Lattice constant a: calculated and measured

Ba3ZrRu2O9 (P63/mmc): calculated: r²SCAN 5.798 Å; PBE 5.838 Å; PBEsol 5.759 Å | expt.: 5.783 Å (diffraction)
YbAuIn (P-62m): calculated: r²SCAN 7.846 Å | expt.: 7.712 Å; 7.708 Å (Fe2P type, X-ray powder diffraction); 7.713 Å (293 K, diffraction)
MnNiGa2 (Fm-3m): calculated: LDA 5.693 Å | expt.: 5.84 Å (cubic austenite)
Cs2NaVCl6 (Fm-3m): calculated: r²SCAN 10.33 Å | expt.: 10.35 Å
delafossite CuCoO2: calculated: PBEsol 2.82 Å; r²SCAN 2.835 Å | expt.: 2.849 Å (diffraction)
EuHg (Pm-3m): calculated: PBEsol 3.797 Å | expt.: 3.88 Å (CsCl type, 298 K)
Na3Ca3AlAs4 (P63mc): calculated: r²SCAN 9.391 Å | expt.: 9.399 Å (hexagonal)
beta-Mn3Al9Si: calculated: r²SCAN 7.459 Å; PBE 7.476 Å | expt.: 7.513 Å (β (hP26))
bixbyite Y2O3: calculated: r²SCAN 10.61 Å; PBEsol 10.54 Å; LDA 10.46 Å; PBE 10.66 Å; r2SCAN+rVV10 10.58 Å | expt.: 10.604 Å (cubic, X-ray diffraction); 10.6 Å (bixbyite, phase in directionally solidified NiO-Y2O3 eutectic, X-ray diffraction)
ZrCo3B2 (P6/mmm): calculated: r²SCAN 4.824 Å; PBEsol 4.791 Å; PBE 4.845 Å | expt.: 4.863 Å (diffraction)
Fe2MnSi (Fm-3m): calculated: LDA 5.469 Å; r²SCAN 5.551 Å; PBEsol 5.521 Å; PBE 5.589 Å; optB88-vdW 5.588 Å | expt.: 5.664 Å (L2_1 full Heusler, 300 K, powder XRD); 5.59 Å (diffraction); 5.671 Å (experiment)
Lu2Zn17 (R-3m): calculated: r²SCAN 8.812 Å; PBE 8.932 Å; PBEsol 8.75 Å | expt.: 8.922 Å (diffraction structure determination)